Calculated properties

1. LaBSiO5 (P31), neutral O vacancy (site 1 of 5), 24-atom cell: r2SCAN+D3(BJ) calculated largest energy gap near the Fermi level 3.661 eV, calculated E_gap (HOMO-LUMO) 3.661 eV
2. orthorhombic strontium stannate (Pnma), Lu-on-Sr substitution, 1 in 8: GGA-PBEsol calculated largest energy gap near the Fermi level 1.950 eV, calculated E_gap (HOMO-LUMO) 0.000 eV [measured: undoped SrSnO3 (Pnma): band gap 3.9 eV (powder, 295 K, UV-Vis-NIR reflectance)]